First-principles data

HSE06 gives K2AuI3Br2 (space group P-1) an energy of formation of -0.99 eV/atom. r2SCAN predicts that tungsten trioxide (space group No. 60) has a volume of 13.5 Å³/atom. As measured, WO3 (P21/c) has a volume of 13.22 Å³/atom (diffraction). HSE06 gives Pt3Pb3Se5Te (space group No. 156) (remark: doubtful: it includes the strain energy of another functional's geometry) an energy of formation of -0.28 eV/atom. MS-B86bl predicts that rhodium dioxide (space group No. 166) (constrained to the CoO2 lattice) has a net moment of 0.32 μB/atom. PET-OMAD-S (machine-learned potential) predicts that TaNb6WC4 (space group No. 156) (remark: without LO-TO splitting) has a top optical phonon of 656 cm-1. PET-OMAD-S (machine-learned potential) gives InBPSb (space group No. 47) a volume of 18.9 Å³/atom. BLYP predicts that In4AlP4Sb (space group No. 44) has a volume of 28.4 Å³/atom. r2SCAN predicts that Cu2CdHfSe4 (space group No. 40) has a volume of 24.7 Å³/atom. r2SCAN predicts that Pb2GeTe3 (space group No. 71) has a density of 7.492 g/cm³, a mean distance to the nearest neighbour of 3.110 Å, a lattice constant a of 4.467 Å, a lattice constant b of 6.368 Å, a lattice constant c of 13.55 Å and a mean distance from the Pb site to its 6 nearest neighbours of 3.234 Å. r2SCAN gives BaNa6As (space group R-3m) (on the lattice of BaNa6Sb) a mean distance to the nearest neighbour of 3.220 Å and a mean distance from the As site to its 8 nearest neighbours of 3.131 Å. TASK predicts that CsPo (space group No. 55) ((001) in-plane biaxial strain of +2%) has a mean electron mass of 1.29 m_e. PET-OMat-S (machine-learned potential) gives Mg2GeSiN4 (space group No. 121) a bulk modulus of 160 GPa.